With PBE, we obtain for In-site Al (next to 8 In, 2 Sr and 2 Zr) in SrZrIn6 (P4/mmm) (4.17% Al doping) a DOS near E_F (about ±0.4 eV) of 0.500 states/eV per atom. Calculations on a sheet of 3R-WS2 (R3m) (5 layers) with PBE (remark: doubtful) yield a VBM depth below vacuum of 5.00 eV. Experimentally, WS2 (R3m) has an ionisation energy of 5.74 eV (film, 1 layer). Calculations on the (0001) surface of SnO2 (P3221) (8.3 Å film) with HSE06 yield a calculated smallest valence-to-conduction band gap at the same k-point of 3.410 eV. In experiments on bulk SnO2 (P42/mnm), the band gap is 3.6 eV (bulk). Calculations on the (110) facet of cubic GaN (6.4 Å thick) with BLYP yield a VBM depth below vacuum of 5.49 eV. In the lab, GaN (P63mc) shows an ionisation energy of 7.5 eV (p-type; sum of electron affinity and band gap).